| formula | symmetry | theory | calculated band gap [eV] | experimental value |
|---|---|---|---|---|
| Ba1 Pd2 Se3 | P4$_1$2$_1$2 | HSE06 | 1.3 | - |
| Al1 N3 Y2 | C2/c | r2SCAN | 2.1 | - |
| Rb6Al3H4F11 | P4/mmm | HSE06 | 3.9 | - |
| S10 Ti9 | P6$_3$/mmc | HSE06 | 0.0 | - |
| NiAs-type MgSe | - | G0W0 with spin-orbit coupling | 4.0 | MgSe (zinc blende, F-43m): band gap 4.05 eV (300 K) |
| As8 Mg7 Na2 Sn2 | P$\bar{4}$m2 | HSE06 | 0.9 | - |
| Ag8 F48 Ta7 Te1 | Amm2 | r2SCAN | 0.6 | - |
| Ta2 Te1 | P4/nmm | PBEsol | 0.0 | - |
| pyrite-type MgSe$_2$ | - | HSE06 | 2.6 | - |
| B4 Cs1 O6 | R$\bar{3}$ | r2SCAN | 3.3 | - |
| Ga1 Li1 Mg6 Te8 | F$\bar{4}$3m | HSE06 | 1.4 | - |
| Co1 Ge2 Mn1 | P2$_1$ | r2SCAN | 0.0 | - |
| Cu1 Ga1 O8 W2 | C2/c | DD-r²SCANH with spin-orbit coupling | 2.1 | - |
| ZnHfSiO4F2 | Pna21 | r2SCAN | 5.5 | - |
| CrVO4-type InPO$_4$ | Cmcm | HSEsol | 4.6 | band gap 3.8 eV |
| Sr2GeVO6 | I4/mmm | r²SCANh | 1.9 | - |
| B9 In4 N13 | Cm | HSE06 | 0.9 | - |
| alpha-LiGaO2 | R-3m | QSGW | 8.2 | LiGaO2 (Pna21): band gap 5.6 eV (powder, optical band gap) |
| Ga1 P1 S1 Zn1 | R3m | G0W0 with spin-orbit coupling | 3.0 | - |
| ordered In$_{0.75}$Ga$_{0.25}$N | I$\bar{4}$2m | DD-RSH-CAM with spin-orbit coupling | 0.9 | - |
| Li2HfCl6 | P-31m | HSE06+D3 | 5.1 | - |
| As1 Lu3 Se3 | I4$_1$32 | HSE06 | 1.1 | - |
| Ca2 Hf1 O4 | P4$_1$22 | HSE06 | 5.9 | - |
| CaMnB2O6 | C2/c | HSE06 | 3.1 | - |